Calculated properties

HSE06@PBE gives MgZnGe2O6 (R3) (+0.8% uniaxial deformation along [0001]) a computed bandgap of 4.8 eV.
PET-OMat-S (machine-learned potential) predicts that hexagonal-diamond germanium (P6_3/mmc) (+2.4% uniaxial deformation along [11-20]) has an atomic volume of 24 Å³/atom. Experiment gives unstrained Ge (Fd-3m) a volume of 22.63 Å³/atom (diffraction).
SevenNet-0 (machine-learned potential) predicts that Pb5SiC2 (P3m1) (+1.5% (0001) biaxial strain) has an atomic volume of 25 Å³/atom.
r2SCAN predicts that Li2Mn3O6 (P-1) has a computed E_g sampled on the k-grid (possibly larger than the full-zone gap, set to 0 when less than 0.1 eV) of 0.97 eV.
RPBE gives RuCuAl (F-43m) a formation energy of 0.2 eV atom⁻¹.
MACE-MPA-0 (machine-learned potential) predicts that MnCoPt6 (R-3m) has a lowest ω_opt(Γ) (< 0 if imaginary) of 18.70 cm⁻¹.
PBE predicts that Mo3Cr3Si2 (R32) (-3% uniaxial strain along [0001]) has an atomic volume of 13 Å³/atom.
mBJ predicts that YLuAl2O6 (P-3m1) has a directional harmonic mean hole mass ⟨1/m_h*⟩⁻¹ of 1.775 m_e.
r2SCAN predicts that Sc2InAl3Mg3O12 (Cm) (+1.5% (001) biaxial strain, out-of-plane dimension fixed) (remark: doubtful) has a directional harmonic mean hole mass ⟨1/m_h*⟩⁻¹ of 2.435 m_e.
PBE+D3(BJ) predicts that InGa3N2As2 (Amm2) has a DOS near E_F (about ±0.2 eV) of 0.177 states/eV per atom.
MACE-MPA-0 (machine-learned potential) predicts that TiNbO4 (I-4m2) (-0.75% uniaxial deformation along [100]) has an atomic volume of 12 Å³/atom.
PBEsol predicts that GeSiO4 (P21) (-1.6% biaxial strain in the (001) plane) has a directional harmonic mean hole mass ⟨1/m_h*⟩⁻¹ of 2.574 m_e, a strain energy of 1.648 meV atom⁻¹ and an average in-plane normal stress (+ tensile, − compressive) of -0.767 GPa.
MACE-MPA-0 (machine-learned potential) gives a freestanding sheet of BN (boron nitride) (ε_biax = +1.5% in plane) a strain energy of 9.780 meV atom⁻¹ and an average in-plane stress σ_2D (+ tensile, − compressive) of 3.725 N/m.
EAM (force field) predicts that L11 PtPd (R-3m) (-3% biaxial strain in the (0001) plane) has a strain energy of 33.29 meV atom⁻¹ and an average in-plane normal stress (+ tensile, − compressive) of -12.31 GPa.
PET-OMAD-S (machine-learned potential) gives MoWO5 (Cmcm) an atomic volume of 17 Å³/atom.
PBEsol predicts that PbSrIr2O6 (P-6m2) has a DOS near E_F (about ±0.2 eV) of 0.463 states/eV per atom.
r2SCAN gives Ti2PtPdSi4 (Pm) (+2% uniaxial deformation along [010]) an atomic volume of 15 Å³/atom.
PET-OMat-S (machine-learned potential) gives L10 iron platinum a lowest ω_opt(Γ) (< 0 if imaginary) of 186.1 cm⁻¹.
PET-OMat-S (machine-learned potential) gives HfZrCu2Si4 (P4mm) a shear modulus (VRH average) of 81.26 GPa, an isotropic Young's modulus in the Voigt–Reuss–Hill (VRH) scheme of 201.3 GPa, a c11 of 225.8 GPa, a c12 of 104.4 GPa, a c13 of 78.38 GPa and a c33 of 190.0 GPa.
SevenNet-l3i5 (machine-learned potential) predicts that Ba2TiPbO6 (P4/mmm) has a shear modulus (VRH average) of 76.54 GPa, an isotropic Young's modulus in the Voigt–Reuss–Hill (VRH) scheme of 189.3 GPa, a c11 of 223.8 GPa, a c12 of 71.23 GPa, a c13 of 65.66 GPa and a c33 of 225.5 GPa.
WC gives HfSi2 (hafnium disilicide) (Fm-3m) (remark: doubtful: it includes the strain energy of another functional's geometry) an energy per atom referenced to the Fddd structure of 798.5 meV atom⁻¹.
PBEsol predicts that SiGe (C2/c) (at 1.5 GPa) has a directional harmonic mean hole mass ⟨1/m_h*⟩⁻¹ of 0.153 m_e.
PBE gives Ba2Mn2Sb2O (P63/mmc) (-1.5% uniaxial strain along [0001], other dimensions held) an average nearest-neighbor distance of 2.563 Å, a minimum first-shell coordination distance d_min of O of 2.001 Å and a longest O bond length in the first coordination shell of 2.001 Å.
PBEsol gives CuInW2O8 (P2) (+2% uniaxial deformation along [001]) an a-axis length of 4.745 Å, a b-axis lattice constant of 5.748 Å, a length of lattice vector c of 5.086 Å, a density of 8.072 g/cm³, an average nearest-neighbor distance of 1.905 Å and a minimum first-shell coordination distance d_min of Cu of 2.079 Å.
LDA predicts that TiMoCN (P3m1) (+1% uniaxial strain along [1-100], other dimensions held) has a DOS near E_F (about ±0.2 eV) of 0.376 states/eV per atom.
PET-OMAD-S (machine-learned potential) gives HfSn3S8 (R-3m) (+1.5% (0001) biaxial strain) an atomic volume of 23 Å³/atom.
PBE predicts that rutile-type zirconium oxide (P4_2/mnm) (-1.2% (100) biaxial strain) has a static k value of 38. Experimentally, unstrained ZrO2 (phase not stated) has a static permittivity of 25.
SevenNet-l3i5 (machine-learned potential) predicts that Sr2ZrHfO6 (P4/mmm) has a formation energy of -3.3 eV atom⁻¹.
LDA gives Ta2NbSi6 (C222) (+2.4% uniaxial deformation along [010]) a computed bandgap of 0.0 eV.
PBEsol predicts that BaMnSb2 (I4/mmm) has a total magnetic moment per atom of 0.0 μ_B/atom.
WC gives a freestanding sheet of ReWSe4 an E_vac − E_F of 4.8 eV.
PBE predicts that PdNiSi (P-62m) (+1% biaxial strain in the (11-20) plane) has a (11-20) out-of-plane strain of -1.158 %.